Relaxed structures from a DFT study of HfS2 (P-3m1) with Nb on 11.1% of the Hf sites (1.7×10²¹ cm⁻³); bulk layered crystal, periodic array of neutral dopants, at the undoped r2SCAN+rVV10 lattice

They can include metastable forms, forms that only their symmetry keeps from distorting, and reference structures, such as a clean host or a free molecule. Many lattices were held, and may come from another functional.

A doped cell (Hf8NbS18, net moment 1 μB), relaxed in r2SCAN+rVV10 on the undoped crystal's lattice:
{"group": "R-3m", "cell": {"a": 10.891, "c": 17.64}, "sites": [["Hf", "6c", 0, 0, 0.3331], ["Hf", "18f", 0, 0.3319, 0], ["Nb", "3a", 0, 0, 0], ["S", "18h", 0.1092, 0.2184, 0.9187], ["S", "18h", 0.1103, 0.5552, 0.2522], ["S", "18h", 0.1109, 0.5554, 0.919]]}
